LDA gives L10 FePd [P4/mmm] a density of states within about 0.2 eV of the Fermi level of 0.620 states/eV per atom, a mean Fermi velocity of 4.712 10⁵ m/s, a spin polarisation near the Fermi level of -56.46 % and a largest spin moment on one atom of 2.827 μB. Experimentally, it has an ordered moment of 3.01 μB (for Fe, extrapolated from room temperature to 0 K, by neutron diffraction).

GGA-PBEsol gives cubic IrRu₇ [Fm-3m] (constrained to the IrNi₇ lattice) a density of states within about 0.2 eV of the Fermi level of 0.707 states/eV per atom.

rVV10 predicts that trigonal carbon diselenide (CSe₂) [P-3m1] has a density of states within about 0.2 eV of the Fermi level of 0.687 states/eV per atom, a mean Fermi velocity of 5.275 10⁵ m/s and an energy relative to the Cmce structure of 726.4 meV/atom.

GGA-PBEsol gives tetragonal Ca₂Ir₄CdSi₃ [P-4m2] a density of states within about 0.2 eV of the Fermi level of 0.326 states/eV per atom, a shear modulus (Hill average) of 47.84 GPa, a Young's modulus (Hill average) of 130.2 GPa, an elastic constant C11 of 216.6 GPa, an elastic constant C12 of 116.6 GPa and an elastic constant C13 of 127.7 GPa.

optPBE-vdW predicts that tetragonal Ba₂InBi₅ [I4mm] (uniaxial [110] strain of -3.6%) has a density of states within about 0.2 eV of the Fermi level of 0.583 states/eV per atom.

r²SCAN gives hexagonal BaPdSb [P6₃/mmc] a density of states within about 0.2 eV of the Fermi level of 0.787 states/eV per atom.

LDA predicts that tetragonal ScIr₂Co [P4/mmm] has a density of states within about 0.2 eV of the Fermi level of 1.160 states/eV per atom, a mean Fermi velocity of 3.348 10⁵ m/s, a spin polarisation near the Fermi level of -10.07 % and a largest spin moment on one atom of 0.341 μB.

GGA-PBEsol predicts that Sc6TeSe [Amm2] (+2% biaxial strain in the (001) plane) (remark: doubtful: the average over energy may be far from the value at the Fermi level itself, and can even change the other way) has a density of states within about 0.2 eV of the Fermi level of 1.198 states/eV per atom.

GGA-PBEsol gives La5InSe4 [I4/m] (+2% uniaxial strain along [110]) a density of states within about 0.2 eV of the Fermi level of 0.492 states/eV per atom, an energy relative to the unstrained cell of 2.736 meV/atom and a uniaxial stress, positive in tension of 1.551 GPa.

r2SCAN+SOC gives trigonal LaErCu₂Si₂ [P-3m1] a density of states within about 0.2 eV of the Fermi level of 0.489 states/eV per atom, a largest spin moment on one atom of 2.811 μB and a largest orbital moment on one atom, in size of 0.962 μB.

rMS-RPBEl predicts that Fe4AuGeC2 [P-6m2] has a density of states within about 0.2 eV of the Fermi level of 0.534 states/eV per atom, a spin polarisation near the Fermi level of -57.97 % and a largest spin moment on one atom of 1.796 μB.

HSE gives orthorhombic LaCoAlGa [Cmc2₁] a density of states within about 0.2 eV of the Fermi level of 0.318 states/eV per atom.

r2SCAN+D3(BJ) predicts that trigonal W₂VSe₄Te₂ [P3m1] has a density of states within about 0.2 eV of the Fermi level of 0.076 states/eV per atom, a spin polarisation near the Fermi level of -83.96 % and a largest spin moment on one atom of 1.077 μB.

r²SCAN predicts that tetragonal Y₂Co₅P₂ [P4/mmm] (-3% (001) biaxial strain) has a density of states within about 0.2 eV of the Fermi level of 0.547 states/eV per atom.

HSE predicts that Fe5Hg [Cmmm] has a density of states within about 0.2 eV of the Fermi level of 0.430 states/eV per atom, a spin polarisation near the Fermi level of -49.99 % and a largest spin moment on one atom of 3.276 μB.

GGA-PBEsol predicts that tetragonal Au₄Zn₄Ge [I4/mmm] (constrained to the Au₄Ag₄Ge lattice) has a density of states within about 0.2 eV of the Fermi level of 0.286 states/eV per atom, an elastic constant C11 of 70.77 GPa, an elastic constant C12 of 108.1 GPa, an elastic constant C13 of 77.13 GPa, an elastic constant C33 of 98.03 GPa and an elastic constant C44 of 0.44 GPa.